Calculated properties

Q: What does PBEsol give for MgIn2 (space group P-62m)?
A: The formation energy is 0.0 eV per atom.

Q: What does LDA give for ordered Ga0.5Al1.5BAs3 (space group P3m1) (remark: doubtful: it includes the strain energy of another functional's geometry)?
A: The formation energy is -0.1 eV per atom.

Q: What does PBEsol give for BaZn4La (space group F-43m)?
A: The formation energy is -0.2 eV per atom.

Q: What does MS-B86bl give for RhPdZn2 (space group P4/mmm)?
A: The formation energy is -0.5 eV per atom.

In the lab, Si2N2O (Cmc21) shows a formation enthalpy of -888 kJ/mol (powder, 298.15 K, Knudsen-cell mass spectrometry).
Q: What does r2SCAN give for Si2N2O (space group Cc)?
A: The formation energy is -1.8 eV per atom.

Q: What does MACE-MPA-0 (machine-learned potential) give for Ga2B5As2Sb5 (space group R3m) (remark: doubtful: it relaxed to a cell whose proportions differ from the given one's by over 8%)?
A: The formation energy is 0.3 eV per atom.

Task: estimate the LDA result for ZnTa2N4 (space group Fd-3m).
Answer: formation energy -1.4 eV per atom

Q: What does r2SCAN give for TiPt (space group P21/m)?
A: The formation energy is -1.0 eV per atom.

Q: What does r2SCAN+D3(BJ)-ATM give for Hf2Pt2GeSn (space group R3m)?
A: The formation energy is -1.1 eV per atom.

Q: What does LDA give for Ti2Si (space group I4/mcm)?
A: The formation energy is -0.7 eV per atom.

Q: What does TM give for Cd5HgSTe5 (space group P3m1) (remark: doubtful: it includes the strain energy of another functional's geometry)?
A: The formation energy is -0.3 eV per atom.

Task: estimate the PBEsol result for HfSnSi2CGe3 (space group Cm).
Answer: formation energy 0.2 eV per atom

Q: What does PET-OMAD-S (machine-learned potential) give for ordered SrMg0.5Cd1.5InSn (space group C2)?
A: The formation energy is -0.4 eV per atom.

Task: estimate the AM05 result for La3YAl8 (space group P3m1) (remark: doubtful: it includes the strain energy of another functional's geometry).
Answer: formation energy -0.5 eV per atom

Task: estimate the HSE06 result for Zr2TiC3 (space group Immm) (remark: doubtful: it includes the strain energy of another functional's geometry).
Answer: formation energy -0.9 eV per atom

Q: What does r2SCAN give for Al6Ge5 (space group R-3c)?
A: The formation energy is 0.0 eV per atom.

Q: What does r2SCAN give for AuAlSe2 (space group P42/m)?
A: The formation energy is -0.6 eV per atom.

Task: estimate the r2SCAN+D3(BJ)-ATM result for Ba2LaO3F (space group P4/nmm) (remark: doubtful: it includes the strain energy of another functional's geometry).
Answer: formation energy -3.3 eV per atom

Q: What does LDA give for TiSiC2 (space group R3m)?
A: The formation energy is -0.1 eV per atom.

Q: What does HSE06 give for Ta4ZrRh (space group P4/mmm)?
A: The formation energy is -0.1 eV per atom.

Q: What does r2SCAN give for Cs3La2ScS6 (space group Cm)?
A: The formation energy is -2.1 eV per atom.

Task: estimate the PET-OMAD-S (machine-learned potential) result for Ca2Ag (space group I4/mmm).
Answer: formation energy -0.2 eV per atom

Task: estimate the rVV10 result for Zr2TiS3Se3 (space group R3).
Answer: formation energy -1.4 eV per atom

Task: estimate the MACE-MPA-0 (machine-learned potential) result for ZnAl2TiO6 (space group R3).
Answer: formation energy -2.8 eV per atom